CdCsInTe3 in C2/c, no. 15 | r2SCAN | lattice constant a 12.731 Å | unit-cell parameter b 12.732 Å | c lattice constant 24.717 Å | lattice parameter β 97.39 deg
BaMn2As2 in I4/mmm | LDA | lattice constant a 3.790 Å | c lattice constant 13.073 Å; vs lab value: a = 4.163, c = 13.448 Å (ThCr2Si2-type tetragonal, powder X-ray diffraction)
hexagonal GePd2 | LAK | lattice constant a 6.795 Å | c lattice constant 3.601 Å; vs lab value: a = 6.712, c = 3.408 Å (Fe2P type)
tetragonal ADA (ammonium dihydrogen arsenate) | rev-vdW-DF2 | lattice constant a 7.618 Å | c lattice constant 7.817 Å; vs lab value: a = 7.702, c = 7.715 Å (diffraction)
cerium hexaboride in Pm-3m, no. 221 | MS2 | lattice constant a 4.114 Å; vs lab value: a = 4.138 Å (cubic)
barium zinc tungstate in Fm-3m, no. 225 | r2SCAN+rVV10 | lattice constant a 8.095 Å; vs lab value: a = 8.118 Å (powder XRD)
As2LaPd2 in I4/mmm, no. 139 | r2SCANh | lattice constant a 4.341 Å | c lattice constant 10.324 Å
LaRh in Cmcm, no. 63 | r2SCAN | lattice constant a 3.972 Å | unit-cell parameter b 11.518 Å | c lattice constant 4.130 Å
orthorhombic germanium selenide | r2SCAN+D3 (remark: D3 may have made this false) | lattice constant a 11.006 Å | unit-cell parameter b 3.790 Å | c lattice constant 4.591 Å; vs lab value: a = 10.79, b = 3.82, c = 4.38 Å (diffraction, on the paper's own axes)
1T-titanium disulfide | B3LYP (remark: it relaxed far from the starting structure) | lattice constant a 3.473 Å | c lattice constant 10.315 Å; vs lab value: a = 3.405, c = 5.687 Å (CdI2 type)
olivine-type lithium nickel phosphate | B3LYP | lattice constant a 10.140 Å | unit-cell parameter b 5.911 Å | c lattice constant 4.711 Å; vs lab value: a = 10.033, b = 5.857, c = 4.679 Å (powder X-ray diffraction, on the paper's own axes)
T′-neodymium cuprate in I4/mmm, no. 139 | PBE+D3 | lattice constant a 3.953 Å | c lattice constant 12.249 Å; vs lab value: a = 3.945, c = 12.174 Å (T' (Nd2CuO4 type), polycrystal, oxygen content 3.95 by TGA, powder XRD)
tetragonal silver gallium sulfide | PBE | lattice constant a 5.778 Å | c lattice constant 10.627 Å; vs lab value: a = 5.75 Å (chalcopyrite, 300 K)
nickel orthotellurate in R3, no. 146 | r2SCAN+rVV10 | lattice constant a 5.088 Å | c lattice constant 13.703 Å; vs lab value: a = 5.109, c = 13.767 Å (292 K, X-ray diffraction)
orthorhombic Sb2Se3 in Pnma | BEEF-vdW | lattice constant a 12.854 Å | unit-cell parameter b 4.060 Å | c lattice constant 11.891 Å; vs lab value: a = 11.781, b = 3.977, c = 11.631 Å (powder X-ray diffraction, on the paper's own axes)
scacchite (manganese(II) chloride) in R-3m, no. 166 | revTPSS | lattice constant a 3.669 Å | c lattice constant 22.254 Å; vs lab value: a = 3.711 Å (hexagonal)
Zn2MoO4(SeO3) in P21 | r2SCAN | lattice constant a 5.146 Å | unit-cell parameter b 8.321 Å | c lattice constant 7.228 Å | lattice parameter β 98.66 deg
cementite-type Pd3Si | PBE | lattice constant a 5.873 Å | unit-cell parameter b 7.619 Å | c lattice constant 5.312 Å; vs lab value: a = 5.735, b = 7.555, c = 5.26 Å (diffraction, on the paper's own axes)
rock-salt TiC in Fm-3m | r2SCAN | lattice constant a 4.328 Å; vs lab value: a = 4.327 Å (fcc, X-ray diffraction)
fcc lead | revTPSS | lattice constant a 4.940 Å; vs lab value: a = 4.942 Å (298 K, X-ray diffraction)
lithium gadolinium fluoride in I4_1/a, no. 88 | rev-vdW-DF2 | lattice constant a 5.235 Å | c lattice constant 10.991 Å
half-Heusler HoNiSb | AM05 | lattice constant a 6.237 Å; vs lab value: a = 6.262 Å (diffraction)
orthorhombic strontium zirconate in Pnma, no. 62 | RPBE | lattice constant a 5.926 Å | unit-cell parameter b 8.328 Å | c lattice constant 5.874 Å; vs lab value: a = 5.811, b = 8.196, c = 5.791 Å (diffraction, on the paper's own axes)
Al2Fe3O12Si3 in Ia-3d, no. 230 | vdW-DF-cx | lattice constant a 11.517 Å; vs lab value: a = 11.5 Å (diffraction)